Computed values

With SCAN, we obtain for ZrSe2 (P-3m1) (-3% uniaxial strain along [11-20]) a calculated VBM–CBM gap of 0.0 eV. Experiment gives unstrained ZrSe2 (P-3m1) a band gap of 1.2 eV. Calculations on Zr5HfN6 (P-6m2) (+1.5% shear, axes [0001] and [1-100]) with DFT-PBEsol yield a calculated VBM–CBM gap of 0.0 eV. With DFT-r2SCAN, we obtain for cadmium tetraphosphide (CdP4) (P2_1/c) a calculated VBM–CBM gap of 0.4 eV. Measurements on it find an optical gap of 1.0 eV (monoclinic, polycrystal, 300 K, optical absorption edge). Calculations on OsMg2H6 (Fm-3m) ((111) plane strained biaxially by -1.5%) with GW (G0W0@PBE) yield a calculated VBM–CBM gap of 4.7 eV. With TPSS, we obtain for ordered W0.5Mo0.5O3 (P4/mmm) (external pressure of 2.5 GPa) a calculated VBM–CBM gap of 0.0 eV. Calculations on mixed-valence perovskite AuCsCl3 (under uniaxial strain of +2.4% in the [001] direction, other dimensions fixed) with HSE06@PBE yield a calculated VBM–CBM gap of 1.2 eV. Calculations on yttrium monoaluminate (YAlO3) (R32) with DFT-PBE yield a calculated VBM–CBM gap of 4.1 eV. Calculations on ordered MoSe1.25S0.75 (Cm) (uniaxial [010] strain of +1%) with HSE06@PBE yield a calculated VBM–CBM gap of 1.3 eV. With optB88-vdW, we obtain for MoZrN2 (R-3m) (in the TiMoN2 lattice) a calculated VBM–CBM gap of 0.0 eV. With GW (G0W0@PBE), we obtain for ZnBeS2 (R3m) a calculated VBM–CBM gap of 4.0 eV. Calculations on HfY2GeO7 (Cm) with DFT-HSE06 yield a calculated VBM–CBM gap of 6.1 eV. With HSE06@PBE, we obtain for rhombohedral perovskite potassium metaniobate (uniaxial [11-20] strain of -1.6%) a calculated VBM–CBM gap of 3.9 eV. Calculations on ordered Sn0.5Si0.5O2 (P2_1) (under uniaxial strain of +3.6% in the [100] direction, other dimensions fixed) with AM05 yield a calculated VBM–CBM gap of 2.4 eV. With WC, we obtain for Ti3C2Al (P6_3/mmc) a calculated VBM–CBM gap of 0.0 eV. Experiment gives Ti3C2Al (P63/mmc) a band gap of 0 eV (MAX phase, a metal, no gap). Calculations on Al2GaPAs2 (P3m1) (uniaxial [0001] strain of -0.75%) with DFT (LDA) yield a calculated VBM–CBM gap of 1.1 eV. Calculations on Zn3Se2Te (P6_3mc) with HSE06@PBE yield a calculated VBM–CBM gap of 1.4 eV. Calculations on Zn4SbB3O10 (Cm) with DFT-PBE yield a calculated VBM–CBM gap of 2.3 eV. Calculations on a 2D form of BiSbS3 (biaxially strained in plane by +6%) with PBEsol+D3(BJ) yield a calculated VBM–CBM gap of 0.3 eV. Calculations on InGa2AlS6 (R3) with HSE06@PBE yield a calculated VBM–CBM gap of 1.9 eV. Calculations on SnMoS4 (P-6m2) with DFT (LDA) (remark: doubtful: the gap is so narrow that the bands may be crossed or inverted) yield a calculated VBM–CBM gap of 0.0 eV. With PBE0@PBE, we obtain for ordered Mg0.5Zn0.5O (R-3m) ((0001) plane strained biaxially by -2.4%) a calculated VBM–CBM gap of 5.1 eV. In the lab, Mg0.5Zn0.5O (alloy, P63mc) shows a band gap of 4.5 eV (film). With GW (G0W0@PBE), we obtain for rock-salt strontium monoxide (Fm-3m) (under uniaxial strain of +2% in the [001] direction, other dimensions fixed) a calculated VBM–CBM gap of 4.9 eV. Experiment gives unstrained SrO (Fm-3m) a band gap of 5.8 eV. Calculations on ordered Sn0.25Ge0.5Si0.25O2 (Immm) with DFT-PBE yield a calculated VBM–CBM gap of 1.6 eV. Calculations on AlGa2As3 (P3m1) with DFT-HSE06 yield a calculated VBM–CBM gap of 1.3 eV. Calculations on AgLaSeTe (R3m) (external pressure of 4 GPa) with r2SCAN+D3(BJ) (remark: doubtful: the cells may differ in a second way, such as a distortion that only some of them made, so their differences needn't come from the stated change) yield a calculated VBM–CBM gap of 1.4 eV. With DFT-PBEsol, we obtain for SnHfZn2N4 (Pc) a calculated VBM–CBM gap of 1.2 eV. Calculations on stishovite (SiO2) (P42/mnm) (-2.4% uniaxial strain along [110]) with rSCAN yield a calculated VBM–CBM gap of 6.2 eV. As measured, unstrained SiO2 (P42/mnm) has an optical gap of 8.75 eV (single crystal, 290 K, optical absorption threshold). Calculations on BaMg2Bi2 (P-3m1) with DFT-PBE (remark: doubtful) yield a calculated VBM–CBM gap of 0.5 eV. With PW91, we obtain for B20 RuGe (P213) (remark: doubtful: the gap is so narrow that the bands may be crossed or inverted) a calculated VBM–CBM gap of 0.1 eV. In the lab, it shows a band gap of 0.15 eV (B20 cubic, ceramic, electrical resistivity). With revPBE, we obtain for VNb2TaN4 (R3m) a calculated VBM–CBM gap of 0.0 eV. With DFT-PBEsol, we obtain for AgPd2Sn (R3m) a calculated VBM–CBM gap of 0.0 eV. With DFT-PBEsol, we obtain for GaYBN3 (Cm) a calculated VBM–CBM gap of 0.9 eV.